Q: What does r²SCAN give for Ra2PtScO6 in Fm-3m?
A: The volume per atom is 14 Å^3/atom.

Task: estimate the r²SCAN result for YHfIr in Pnma.
Answer: volume per atom 22 Å^3/atom

Task: estimate the r²SCAN+U result for NbVO4 in I4_1md.
Answer: volume per atom 11 Å^3/atom

Task: estimate the r²SCAN+rVV10 result for C11H11IN4O in P-1.
Answer: volume per atom 10 Å^3/atom

Task: estimate the r²SCAN result for GdCdSn2 in P4/mmm.
Answer: volume per atom 25 Å^3/atom

Task: estimate the r²SCAN+U result for RbLiNpBr6 in P-31c.
Answer: volume per atom 38 Å^3/atom

Task: estimate the r²SCAN+rVV10 result for Ba6RhPt in Amm2.
Answer: volume per atom 43 Å^3/atom

Task: estimate the r²SCAN+rVV10 result for La2YSe4 in Cmcm.
Answer: volume per atom 29 Å^3/atom

Task: estimate the r²SCAN+U+rVV10 result for CuAmBr6 in C2/m.
Answer: volume per atom 30 Å^3/atom

Q: What does r²SCAN+U give for Ba2UNbO6 in C2/m?
A: The volume per atom is 16 Å^3/atom.

Task: estimate the r²SCAN result for Ba4Fe3S6F4 in Pnma.
Answer: volume per atom 21 Å^3/atom
As measured, it has a volume of 21.15 Å³/atom (293 K, diffraction).

Q: What does r²SCAN+rVV10 give for Ba12Pt5In in C2/m?
A: The volume per atom is 47 Å^3/atom.

Task: estimate the r²SCAN+rVV10 result for Rb2Li2PaTe4 in C2/m.
Answer: volume per atom 34 Å^3/atom

Q: What does r²SCAN give for YSc2Zn in Immm?
A: The volume per atom is 24 Å^3/atom.

Q: What does r²SCAN give for Ag2ScAsSe4 in Imma?
A: The volume per atom is 22 Å^3/atom.

Task: estimate the r²SCAN+rVV10 result for NH4AuI3 in P-1.
Answer: volume per atom 21 Å^3/atom